DFT results

[r2SCAN] monoclinic silica (SiO2) in P21/c: V/N = 14.2 Å3/atom [observed: SiO2 (P3221): volume 12.57 Å³/atom (diffraction)]
[r2SCAN] orthorhombic PTeO5 in Pnma: V/N = 13.0 Å3/atom
[r2SCAN] orthorhombic barium metaniobate (BaNb2O6) in Pmma: V/N = 14.1 Å3/atom [observed: BaNb2O6 (P21/c): volume 13.86 Å³/atom (diffraction)]
[r²SCAN+rVV10] rhombohedral ordered Sn0.5Ge0.5Te in R-3m: V/N = 28.9 Å3/atom
[r2SCAN] tetragonal UCuPO in P4/nmm: V/N = 14.8 Å3/atom [observed: volume 14.70 Å³/atom (153 K, diffraction)]
[r2SCAN] La2SnO5 in Pnma: V/N = 15.5 Å3/atom
[r²SCAN+rVV10] monoclinic HfSn2F8 in C2/m: V/N = 16.6 Å3/atom
[r²SCAN+U] monoclinic AgVF5 in C2/c: V/N = 14.7 Å3/atom